Computed values

We ran GLLB-SC on ScGaO₃ (R3c, #161) (ε_[0001] = -2%, uniaxial) and found that its calculated Eg^dir is 6.498 eV.
We ran GGA-PBE on CaMnNiP₂ (I4̄m2, #119) and found that its electronic density of states near the Fermi level (within about 0.2 eV) is 0.557 states/eV per atom.
We ran CHGNet 0.3.0 (machine-learned potential) on PtCoOSe (R3m, #160) and found that its volume per atom is 14.8 Å³ per atom.
When NaLiS₂ (P3m1, #156) (biaxial ε∥ = -0.75%, (0001) plane) is calculated with GGA-PBEsol, the average electron effective mass is 0.47 m₀.
When BTO (BaTiO₃) (C222₁, #20) (biaxial ε∥ = +2.4%, (001) plane) is calculated with PET-OMAD-S+D3(BJ) (machine-learned potential), the E(ε) − E(0) is 12.61 meV/atom and the ⟨σ∥⟩ (tension positive) is 6.269 GPa.
When TiWCr₂C₂ (P4mm, #99) is calculated with DFT-LDA (remark: doubtful: it includes the strain energy of another functional's geometry), the E_form is -0.35 eV/atom.
When Al₂Ga₂PSb₃ (Amm2, #38) (under 0.5 GPa pressure) is calculated with GGA-PBEsol, the volume per atom is 26.4 Å³ per atom.
When Pb2ZrTiO6 (Pmm2) (started as Pm) is calculated with GGA-PBEsol, the E_form is -2.47 eV/atom.
When titanium arsenide (TiAs) (Fm3̄m, #225) is calculated with optB88-vdW, the volume per atom is 17.7 Å³ per atom.
We ran GGA-PBE on Sc₅Al₂N₇ (R3̄m, #166) (ε_[112̄0] = +4.5%, uniaxial) and found that its E(ε) − E(0) is 21.07 meV/atom and its uniaxial stress (+ tensile, − compressive) is 13.76 GPa.
When Co2PtNi (Cmmm) is calculated with r2SCAN meta-GGA (remark: doubtful: it includes the strain energy of another functional's geometry), the E_form is -0.05 eV/atom.
When Nb₂MoVS₈ (Pm, #6) is calculated with revTPSS, the electronic density of states near the Fermi level (within about 0.4 eV) is 0.643 states/eV per atom.
We ran PET-OMAD-S (machine-learned potential) on Pb2GeS2Se (P3m1) and found that its E_form is -0.43 eV/atom.
When PNbS₄ (I4̄, #82) (biaxial ε∥ = +2%, (001) plane) is calculated with r2SCAN meta-GGA, the E(ε) − E(0) is 0.752 meV/atom and the ⟨σ∥⟩ (tension positive) is 0.233 GPa.
We ran PET-MAD-S 1.6 (machine-learned potential) on InAl₂BAs₄ (P3m1, #156) and found that its E_form is -0.20 eV/atom.
We ran PET-OMAD-S (machine-learned potential) on Ta₃WC₄ (C2/m, #12) and found that its volume per atom is 10.8 Å³ per atom.
We ran PBEsol+D3 on In₂Al₃P₂As₃ (R3m, #160) (under 4 GPa pressure) and found that its volume per atom is 22.7 Å³ per atom.
When Li₂IrReO₆ (R3, #146) is calculated with PET-OMat-S (machine-learned potential), the volume per atom is 10.2 Å³ per atom.
We ran GGA-PBE on a sheet of Sb4S3Se3 (+2% biaxial strain in its plane) and found that its mean nearest-neighbour distance is 2.595 Å and its distance from antimony to the closest atom in its first coordination shell is 2.508 Å.
When indium(III) nitride (InN) (ε_biax = -2.25% in the (112̄0) plane, all other strains zero) is calculated with PW91, the E(ε) − E(0) is 15.11 meV/atom and the ⟨σ∥⟩ (tension positive) is -6.907 GPa.
We ran GGA-PBEsol on cesium magnesium trichloride (CsMgCl₃) (P6₃/mmc, #194) and found that its ρ is 3.184 g/cm^3, its mean nearest-neighbour distance is 2.712 Å, its lattice parameter a is 7.189 Å, its cell length c is 6.142 Å and its Mg-site bond length averaged over the 6 nearest neighbours is 2.491 Å. In experiments on it, the density is 3.09 g/cm³ (hexagonal, CsNiCl3 type, single crystal, X-ray density) and a = 7.269, c = 6.187 Å (hexagonal, CsNiCl3 type, single crystal, X-ray diffraction).
We ran rev-vdW-DF2 on Ga₂NP (P6̄m2, #187) (at the lattice parameters of Al₂NP) and found that its mean nearest-neighbour distance is 2.088 Å and its Ga-site bond length averaged over the 3 nearest neighbours is 2.088 Å.
We ran GGA-PBE on a sheet of ZrSnS4 and found that its E_vac − E_CBM is 6.28 eV.
We ran GGA-PBEsol on a 2D sheet of PdTaNbS₆ and found that its electronic density of states near the Fermi level (within about 0.2 eV) is 0.160 states/eV per atom.
When TiSnS₄ (Cmmm, #65) is calculated with GGA-PBEsol, the volume per atom is 21.0 Å³ per atom.
We ran PET-OMAD-S (machine-learned potential) on BaSrTi2O6 (R3m) (+1% biaxial strain in the (0001) plane) and found that its volume per atom is 12.5 Å³ per atom.
We ran MACE-MPA-0 (machine-learned potential) on Ti₇IrSi₈ (Pm, #6) (remark: without LO-TO splitting) and found that its top zone-centre optical mode is 388 1/cm.
We ran MACE-MPA-0 (machine-learned potential) on PbSnO₂ (R3m, #160) and found that its volume per atom is 19.0 Å³ per atom.
We ran revPBE+D3(BJ) on hcp elemental silver (biaxial ε∥ = -1%, (0001) plane) and found that its electronic density of states near the Fermi level (within about 0.2 eV) is 0.282 states/eV per atom, its Fermi velocity averaged over the Fermi surface is 13.32 10⁵ m/s and its ⟨σ∥⟩ (tension positive) is -2.310 GPa.
When GaAlSb₂ (P3m1, #156) is calculated with GGA-PBEsol, the hole effective mass (harmonic mean over directions) is 0.086 m₀.
We ran GGA-PBEsol on cassiterite (stannic oxide) and found that its volume per atom is 12.6 Å³ per atom. In experiments on it, the volume is 11.92 Å³/atom (diffraction).
When KBiTi₂O₆ (P4/mmm, #123) is calculated with GGA-PBE, the ρ is 6.008 g/cm^3, the mean nearest-neighbour distance is 2.113 Å, the lattice parameter a is 3.941 Å, the cell length c is 7.825 Å and the Bi-site bond length averaged over the 12 nearest neighbours is 2.704 Å. Measurements on K0.5Bi0.5TiO3 (alloy, tetragonal, P4mm) find a density of 5.77 g/cm³ (ceramic, 298 K, X-ray density, powder XRD Rietveld).